Computed values

CaHf<sub>2</sub>W<sub>2</sub>S<sub>6</sub> (No. 123), external pressure of 5 GPa by GGA-PBEsol => DOS within ~0.4 eV of E<sub>F</sub> 0.342 states/eV per atom
Rb6AuCuO2 (P-6m2) by MACE-MPA-0 (machine-learned potential) => c<sub>44</sub> 2.82 GPa, Hill-averaged Poisson ratio 0.290, v<sub>L</sub> (polycrystal) 2.146 km s⁻¹, v<sub>t</sub> (polycrystal) 1.167 km s⁻¹, θ<sub>D</sub>^el 117.2 K
TaWAs<sub>2</sub> (No. 25), biaxially strained by -2.4% in the (100) plane by r²SCAN => a-axis length 3.453 angstrom, unit-cell parameter b 3.308 angstrom, lattice parameter c 5.710 angstrom, calculated density 13.10 g/cc, average nearest-neighbor distance 2.545 angstrom, shortest center-to-vertex distance in the W coordination polyhedron 2.535 angstrom
Ba<sub>3</sub>Al<sub>2</sub>Si<sub>2</sub> (No. 71), biaxially strained by +1.5% in the (100) plane by PET-OMAD-S (machine-learned potential) => volume per atom 31.0 Å^3/atom [expt.: unstrained Ba3Al2Si2 (Immm): volume 29.86 Å³/atom (diffraction)]
Pb<sub>3</sub>Se<sub>2</sub>Te (No. 139) by PET-OMat-S (machine-learned potential) (remark: without LO-TO splitting) => top zone-centre optical mode 108 cm-1
Ga<sub>2</sub>NP (No. 156), +1.2% uniaxial deformation along [0001] by r²SCAN => frequency of the lowest Γ-point optical mode (negative values denote imaginary frequencies) 98.28 cm-1
Pb<sub>2</sub>TiSnO<sub>6</sub> (No. 107) by MACE-MPA-0 (machine-learned potential) => E<sub>form</sub> -2.01 eV atom⁻¹
Nb<sub>2</sub>CN (No. 166), biaxially strained by +3.6% in the (0001) plane by SevenNet-l3i5 (machine-learned potential) => E<sub>strain</sub> 30.93 meV/atom, mean biaxial stress (tension positive) 12.01 GPa
Ta<sub>2</sub>MoC<sub>3</sub> (No. 12), -0.75% uniaxial deformation along [001] by r²SCAN => volume per atom 10.9 Å^3/atom
TiPtSe<sub>2</sub>Te<sub>2</sub> (No. 164) by GGA-PBEsol (remark: doubtful: it includes the strain energy of another functional's geometry) => E<sub>form</sub> -0.73 eV atom⁻¹
BaCaSn2O6 (P4/mmm) by LDA => CBM effective mass 0.21 mₑ
HfMoS3Te (P3m1) by LDA => volume per atom 19.9 Å^3/atom
ordered Cd<sub>0.8</sub>Zn<sub>0.2</sub>O (No. 166), biaxially strained by +0.8% in the (0001) plane by GGA-PBEsol => E<sub>strain</sub> 0.933 meV/atom, mean biaxial stress (tension positive) 1.646 GPa
MnLi (Pm-3m) by MACE-MPA-0 (machine-learned potential) (remark: not the ground state) => volume per atom 14.8 Å^3/atom
Ga<sub>2</sub>AlN<sub>3</sub> (No. 156), ordered P3m1 structure with 33% unlike-atom pairs by GW (G0W0@PBEsol) => calculated bandgap 3.78 eV [expt.: Ga2AlN3 (alloy, P63mc): band gap 4.09 eV (film, photoluminescence peak)]
Mg<sub>2</sub>ZnO<sub>3</sub> (No. 12), biaxially strained by -0.75% in the (001) plane by GGA-PBE => longest center-to-vertex distance in the O coordination polyhedron 2.169 angstrom, out-of-plane strain ε<sub>⊥</sub> for the (001) orientation 0.428 %